| Formula | Space group | Case | Theory | Remark | E$_f$ [eV per atom] | experiment |
|---|---|---|---|---|---|---|
| CaLaGaO4 | I4mm | - | MACE-MPA-0 (machine-learned potential) | - | -2.88 | - |
| Y$_2$InAlN$_4$ | P2/m, no. 10 | - | PBE | doubtful: it includes the strain energy of another functional's geometry | -0.91 | - |
| Au$_3$InGa$_2$C$_3$ | P$\bar{6}$2m, no. 189 | - | PBEsol | - | 0.62 | - |
| SrTi2HfO6 | Imm2 | - | PBEsol | - | -3.07 | - |
| BaSrHf2O6 | Cmmm | - | SevenNet-0 (machine-learned potential) | - | -3.41 | - |
| PbMgSeTe | R3m, no. 160 | - | PET-OMat-S (machine-learned potential) | - | -0.72 | - |
| Pd3AlPb2Br2 | Imm2 | - | PET-OMat-S (machine-learned potential) | doubtful: it includes the strain energy of another functional's geometry | -0.35 | - |
| SnSiO4 | I41md | - | TPSS | doubtful: it includes the strain energy of another functional's geometry | -2.15 | - |
| Ta$_2$MoC$_3$ | P$\bar{3}$m1, no. 164 | - | r²SCAN | - | -0.44 | - |
| CoAgAl | F-43m | - | LAK | not the ground state; doubtful: it includes the strain energy of another functional's geometry | 0.64 | - |
| In$_3$GaAlSb$_5$ | Cm, no. 8 | - | SevenNet-l3i5 (machine-learned potential) | - | -0.13 | - |
| PbGeSi$_4$ | P3m1, no. 156 | - | rSCAN | doubtful: it includes the strain energy of another functional's geometry | 0.21 | - |
| HgSO$_4$ (mercury(II) sulfate) | Pmn2$_1$, no. 31 | - | MACE-MPA-0 (machine-learned potential) | - | -1.19 | formation enthalpy -166.6 kcal/mol (291 K) |
| Hg4S3Se | P3m1 | - | r²SCAN | doubtful | -0.20 | - |
| InGa2AlO6 | R3 | - | PBEsol | - | -2.13 | - |
| Na$_2$KInF$_6$ | Fm$\bar{3}$m, no. 225 | - | PET-MAD-S 1.6 (machine-learned potential) | - | -2.74 | - |
| Ge$_2$Sc$_2$Te$_5$ | P$\bar{3}$m1, no. 164 | - | LDA | - | -0.71 | - |
| full-Heusler FeCo$_2$Ge | - | - | r²SCAN | - | -0.23 | formation enthalpy -46 kJ/mol (give or take 0.022, at 298 K, by direct synthesis calorimetry) |
| WMoSi$_4$ | Cmme, no. 67 | - | PBE | - | -0.41 | - |
| Cr$_2$F$_5$ (dichromium pentafluoride) | C2/c, no. 15 | ferromagnetic | vdW-DF2 | - | -2.91 | - |
| Li$_4$TiS$_4$ | I$\bar{4}$2m, no. 121 | - | PBEsol | - | -1.33 | - |
| La2RuAlO6 | P4/mmm | - | RPBE | doubtful: it includes the strain energy of another functional's geometry | -2.42 | - |
| LaNbO$_4$ (lanthanum orthoniobate) | P$\bar{4}$m2, no. 115 | - | optB86b-vdW | doubtful: it includes the strain energy of another functional's geometry | -2.99 | - |
| NbWAl$_6$ | Cmmm, no. 65 | - | MACE-MPA-0 (machine-learned potential) | - | -0.30 | - |